{"compound": "orthorhombic intermetallic Rh₃CuAl₄", "space_group": "Pmmm", "system": "point defect V_Cu (q = 0), periodic cell with 32 atoms", "method": "r²SCAN", "density of states N(E) averaged over approximately EF ± 0.4 eV [states/eV per atom]": 0.349}
{"compound": "tetragonal intermetallic Hf₂RuZn", "space_group": "P4/mmm", "system": "point defect Zn_Ru (q = 0), periodic cell with 32 atoms", "method": "GAM", "density of states N(E) averaged over approximately EF ± 0.4 eV [states/eV per atom]": 0.436}
{"compound": "BaNi2Ge", "space_group": "P63/mmc", "system": "(10-10) surface, 10.7 Å film", "method": "r²SCAN", "average distance from each atom to its closest neighbor [Å]": 2.516, "film thickness (nucleus to nucleus) [Å]": 9.703, "min. internuclear distance [Å]": 2.332}
{"compound": "tetragonal intermetallic Ag₃CuAl₂", "space_group": "P4mm", "system": "(110) facet, 8.6 Å thin film", "method": "HSE", "WF [eV]": 4.33}
{"compound": "Sr2CuO3", "space_group": "Immm", "method": "GGA-PBEsol", "lattice parameter along the a axis [Å]": 3.487, "b lattice parameter [Å]": 3.911, "cell length c [Å]": 12.48, "observed": "a = 12.709, b = 3.914, c = 3.499 Å (orthorhombic, linear Cu-O chains, powder X-ray diffraction, on the paper's own axes)"}
{"compound": "WZ InP", "method": "HSE12s", "calculated Eg [eV]": 1.49, "observed": "InP (P63mc): band gap = 1.42 eV (nanostructure, 300 K, photoluminescence)"}
{"compound": "Pb2OF2", "space_group": "P42/nmc", "method": "r2SCAN+rVV10", "volume [A^3/atom]": 18.6, "observed": "volume = 19.02 Å³/atom (diffraction)"}
{"compound": "monoclinic RhSnTe (rhodium tin telluride)", "space_group": "P2₁/c", "method": "GGA-PBEsol", "formation enthalpy [eV per atom]": -0.52}
{"compound": "monoclinic intermetallic FeCo₂", "space_group": "C2/m", "method": "r²SCAN", "calculated Eg [eV]": 0.00}
{"compound": "orthorhombic intermetallic MoCoNi₂", "space_group": "Cmcm", "method": "EAM (force field)", "remark": "doubtful: it relaxed to a cell whose proportions differ from the given one's by over 8%", "min. optical phonon freq. at Γ (imag. as negative) [cm⁻¹]": 95.22}
{"compound": "BaTiRhP2", "space_group": "I-4m2", "method": "PET-MAD-S 1.6 (machine-learned potential)", "volume [A^3/atom]": 21.0}
{"compound": "monoclinic Hf₄Zr₄CN₇", "space_group": "Cm", "system": "point defect V_Zr (q = 0) (site 3 of 4), periodic cell with 48 atoms", "method": "r²SCAN", "mean radial displacement of the defect's first coordination shell (positive outward) [Å]": 0.079, "maximum host-atom displacement Δr_max [Å]": 0.116}
{"compound": "CuAsTe3", "space_group": "Cmc21", "system": "(110) surface, 12.4 Å film", "method": "optPBE-vdW", "remark": "doubtful: it includes the strain energy of another functional's geometry", "surface energy γ [J m-2]": 0.29}
{"compound": "TiNi2Ga", "space_group": "P4/mmm", "system": "(110) surface, 6.4 Å film", "method": "HSE12+SOC", "calculated Eg [eV]": 0.00}
{"compound": "Fe11Si", "space_group": "C2/m", "system": "Os substituting for Fe (site 1 of 5), 1 in 33", "method": "r2SCAN+rVV10", "ΔE_sub [eV]": 0.64}
{"compound": "TaW2Mo4", "space_group": "I4mm", "system": "(110) surface, 11.1 Å film", "method": "r2SCAN+D3(BJ)", "remark": "doubtful", "density of states N(E) averaged over approximately EF ± 0.2 eV [states/eV per atom]": 0.674}
{"compound": "triclinic InAlGaAs₂Sb", "space_group": "P1", "method": "HSE", "hole eff. mass (directional harmonic avg.) [mₑ]": 0.148, "mixing energy relative to InAl₂As₂Sb and InGa₂As₂Sb in the Cm structure [meV per atom]": 1.495}
{"compound": "orthorhombic BaCu₂Te₂ (barium copper telluride)", "space_group": "Pnma", "system": "(010) facet, 6.6 Å thin film", "method": "GGA-PBEsol", "CBM depth below vacuum [eV]": 3.01}
{"compound": "monoclinic LaScTa₂O₈ (lanthanum scandium tantalum oxide)", "space_group": "P2", "method": "r²SCAN", "volume [A^3/atom]": 12.8}
{"compound": "monoclinic intermetallic Pt₅Ag₆", "space_group": "Cm", "method": "r²SCAN", "density of states N(E) averaged over approximately EF ± 0.4 eV [states/eV per atom]": 0.493}
{"compound": "orthorhombic Sc₃In₂AlN₆ (scandium indium aluminum nitride)", "space_group": "Pmm2", "system": "point defect Al_In (q = 0) (site 2 of 2), periodic cell with 48 atoms", "method": "vdW-DF-C09", "calculated largest gap near EF [eV]": 1.241, "calculated electronic gap between occupied and empty levels [eV]": 1.241}
{"compound": "monoclinic HfNbS₂Te₂", "space_group": "P2/m", "system": "nanosheet, 1 monolayer", "method": "GGA-PBEsol", "density of states N(E) averaged over approximately EF ± 0.2 eV [states/eV per atom]": 0.603}
{"compound": "Ag2In4BiSbTe4", "space_group": "C222", "method": "r2SCAN+SOC", "formation enthalpy [eV per atom]": -0.29}
{"compound": "tetragonal intermetallic LaYInGa", "space_group": "P4mm", "system": "(110) facet, 5.2 Å thin film", "method": "LDA", "remark": "doubtful: it includes the strain energy of another functional's geometry", "surface energy γ [J m-2]": 1.10}
{"compound": "Fe6MnCo2", "space_group": "R-3", "method": "r²SCAN", "density of states N(E) averaged over approximately EF ± 0.4 eV [states/eV per atom]": 0.595, "DOS spin polarization near EF [%]": -51.73, "Hill shear modulus [GPa]": 83.75, "VRH Young's modulus [GPa]": 214.3, "highest phonon frequency at q = 0 for the cell used in the calculation [cm⁻¹]": 297.8, "largest single-site spin moment (m_max) [μ_B]": 3.405}
{"compound": "Ta₂NbAsP₂", "system": "thin (010)-oriented layer, ~15 Å thick ({10-10} of the parent hexagonal lattice), outermost Ta replaced by W", "method": "GGA-PBEsol", "average distance from each atom to its closest neighbor [Å]": 2.492, "thickness excluding van der Waals radii [Å]": 13.52, "dNN between a substituted site and the rest of the film [Å]": 2.381}
{"compound": "orthorhombic intermetallic MgY₆Ru₅", "space_group": "Immm", "system": "(001) facet, 21.6 Å thin film", "method": "HSE", "density of states N(E) averaged over approximately EF ± 0.2 eV [states/eV per atom]": 0.545}
{"compound": "Ca2Zn3InGa4", "space_group": "C222", "system": "Hf substituting for Ca, 1 in 6", "method": "r²SCAN", "lattice parameter along the a axis [Å]": 5.863, "b lattice parameter [Å]": 5.868, "cell length c [Å]": 11.21, "mean distance between the dopant and its 16 nearest neighbours [Å]": 3.308, "volumetric strain based on volume per atom [%]": -2.533}
{"compound": "wurtzite-derived BeSiN₂", "system": "point defect Re_Si, on 1 of 8 sublattice sites", "method": "SevenNet-l3i5 (machine-learned potential)", "ΔE_sub [eV]": 5.11}
{"compound": "SnSb2Te4", "space_group": "R-3m", "method": "HSE", "calculated largest gap near EF [eV]": 0.529, "calculated electronic gap between occupied and empty levels [eV]": 0.529}
{"compound": "tetragonal intermetallic MgZrGa₂", "space_group": "P4/mmm", "system": "point defect Nᵢ (q = 0), periodic cell with 32 atoms", "method": "MGGAC", "density of states N(E) averaged over approximately EF ± 0.4 eV [states/eV per atom]": 0.310}
{"compound": "trigonal Rb₂HfF₆ (rubidium hafnium fluoride)", "space_group": "P3̄m1", "method": "PET-MAD-S 1.6 (machine-learned potential)", "formation enthalpy [eV per atom]": -3.73}